DFT results

Compound  Space group  Method  Result  lab value
Sc₂MnRb₃S₆  C2/m  r²SCAN shifted to the HSE06 gap  refractive index (589 nm, 16° from c) 2.32; refractive index at 589 nm in a direction 34° from the a axis 2.65; refractive index at 589 nm for light polarized along b 3.08  -
C₂H₈ONI  P1̄  r²SCAN+rVV10 shifted to the HSE06 gap  refractive index (589 nm, 34° from c) 1.73; refractive index at 589 nm in a direction 45° from the a axis 1.76; refractive index at 589 nm for light polarized at 41° to b 1.79  -
SnBeAsP  I2₁2₁2₁  r²SCAN shifted to the HSE06 gap  refractive index n along [100] at λ = 589 nm 3.85; refractive index at 589 nm for light polarized along b 3.81; index of refraction along c at a wavelength of 589 nm 3.56  -
CuCs₃Cl₅  Ibam  r²SCAN+rVV10 shifted to the HSE06 gap  refractive index n along [100] at λ = 589 nm 1.71; refractive index at 589 nm for light polarized along b 1.74; index of refraction along c at a wavelength of 589 nm 1.78  -
TcPbO₄Cl  Pmn2₁  r²SCAN shifted to the HSE06 gap  refractive index n along [100] at λ = 589 nm 2.34; refractive index at 589 nm for light polarized along b 2.35; index of refraction along c at a wavelength of 589 nm 2.29  -
KCs₃Te₂O₈  P3̄m1  r²SCAN shifted to the HSE06 gap  real part of the refractive index at 589 nm with the electric field perpendicular to c 1.68; index of refraction along c at a wavelength of 589 nm 1.72  -
ZnHgS₂  I4̄2d  r²SCAN shifted to the HSE06 gap  real part of the refractive index at 589 nm with the electric field perpendicular to c 2.81; index of refraction along c at a wavelength of 589 nm 2.72  -
CePH  P6₃/mmc  r²SCAN shifted to the HSE06 gap  real part of the refractive index at 589 nm with the electric field perpendicular to c 3.05; index of refraction along c at a wavelength of 589 nm 2.98  -
BaAs  C2/m  r²SCAN+rVV10 shifted to the HSE06 gap  refractive index at 589 nm for light polarized along b 3.03; refractive index at 589 nm approximately along c* 3.13; refractive index at 589 nm in a direction 4° from the a axis 3.57  -
TlRb₃Te₄  Immm  r²SCAN+rVV10 shifted to the HSE06 gap  refractive index n along [100] at λ = 589 nm 1.96; refractive index at 589 nm for light polarized along b 5.69; index of refraction along c at a wavelength of 589 nm 2.28  -
MgSnP2O7  P-1  r²SCAN shifted to the HSE06 gap  refractive index (589 nm, 38° from c) 1.81; refractive index at 589 nm in a direction 37° from the a axis 1.83; refractive index at 589 nm for light polarized at 37° to b 1.91  -
Pb₂CrO₇Te  P2₁/c  r²SCAN shifted to the HSE06 gap  n(589 nm) nearly ⊥ bc 2.28; refractive index at 589 nm for light polarized along b 2.31; refractive index (589 nm, 9° from c) 2.33  -
AlP₃O₉  P3̄c1  r²SCAN shifted to the HSE06 gap  real part of the refractive index at 589 nm with the electric field perpendicular to c 1.55; index of refraction along c at a wavelength of 589 nm 1.58  AlP3O9 (I-43d): refractive index = 1.545 (powder, at 589 nm, grain immersion)
Fe₂EuCl₈  P2/c  r²SCAN+U+rVV10 shifted to the HSE06 gap  refractive index at 589 nm for light polarized along b 1.19; index of refraction along c at a wavelength of 589 nm 1.08; refractive index n along [100] at λ = 589 nm 1.75  -
IrMnLiO₆  C2  r²SCAN shifted to the HSE06 gap  refractive index (589 nm, 42° from c) 2.55; refractive index at 589 nm in a direction 41° from the a axis 2.58; refractive index at 589 nm for light polarized along b 2.63  -
In₂Zn₃O₆  P1  r²SCAN shifted to the HSE06 gap  refractive index at 589 nm normal to the ab plane 2.04; refractive index at 589 nm in a direction 7° from the a axis 2.08; refractive index at 589 nm for light polarized at 6° to b 2.08  -